First-principles data

Co2CdGe2 (space group P-3m1); DFT (PBEsol); minimum optical phonon frequency ω_min at the Γ point (imaginary modes negative): 110.1 cm^-1
MgMoO4 (magnesium molybdate) (space group No. 141); HSE06+BSE; binding energy of the first direct exciton: 1.858 eV; lowest bright exciton energy: 3.688 eV; index of refraction n at a wavelength of 589 nm accounting for electron-hole attraction: 1.982 [measured: MgMoO4 (C2/m): refractive index = 1.82 (powder, at 589 nm, least principal value, grain immersion in white light)]
AuNbTiZr (space group No. 99); r2SCAN meta-GGA; volume: 18.5 Å³ per atom
SeO2 (space group P212121); HISS; calculated band-gap energy: 5.47 eV
CoFeSn4 (space group No. 97); DFT (PBEsol); volume: 17.9 Å³ per atom
Pd2Si (space group P-62m); SCAN+rVV10; formation energy from the elements: -0.77 eV/atom [measured: formation enthalpy = -240.2 kJ/mol]
ordered CdSe0.2Te0.8 (space group No. 82); DFT (PBEsol); volume: 32.9 Å³ per atom
As2BaIrRu (space group No. 119); r2SCAN meta-GGA; resistivity ρ at 300 K: 46.5 μΩ cm
HfRh2Zn (space group P4/mmm); DFT (PBEsol); average band velocity magnitude at EF: 5.372 10⁵ m/s
CoIr3Pt8 (space group No. 12); DFT (PBEsol); DOS within ~0.4 eV of EF: 1.357 states/eV per atom; spin polarisation in the vicinity of the Fermi level: -11.39 %; isotropic shear modulus μ (Hill approximation): 119.0 GPa; isotropic Young's modulus in the Voigt–Reuss–Hill (VRH) scheme: 315.8 GPa; highest zone-center phonon frequency of the computed cell: 207.8 cm^-1; highest spin magnetic moment among all atomic sites: 2.010 Bohr magnetons
AuO2Sr (space group No. 166); r2SCAN meta-GGA; DOS within ~0.4 eV of EF: 1.140 states/eV per atom; highest zone-center phonon frequency of the computed cell: 680.8 cm^-1
InO2Y (space group No. 194); HSE06 hybrid DFT; formation energy from the elements: -1.65 eV/atom
GeS5Sr4 (space group No. 79); HSE06 hybrid DFT; a: 9.401 Å; unit cell dimension c: 5.999 Å; ρ_calc: 3.654 g/cm³; avg. NN distance rNN: 2.823 Å; shortest S–neighbor distance in the first coordination shell: 2.355 Å; largest S–ligand distance in the first coordination shell: 3.048 Å
In3Rh2 (space group No. 164), -0.8% uniaxial strain parallel to [0001]; r2SCAN meta-GGA (remark: without LO-TO splitting); ω_max(Γ): 203 cm^-1
CuOPPd (space group No. 129); MS-PBEl; volume: 15.7 Å³ per atom
Hg2SeTe2Zn (space group No. 119); r2SCAN meta-GGA; minimum optical phonon frequency ω_min at the Γ point (imaginary modes negative): 20.78 cm^-1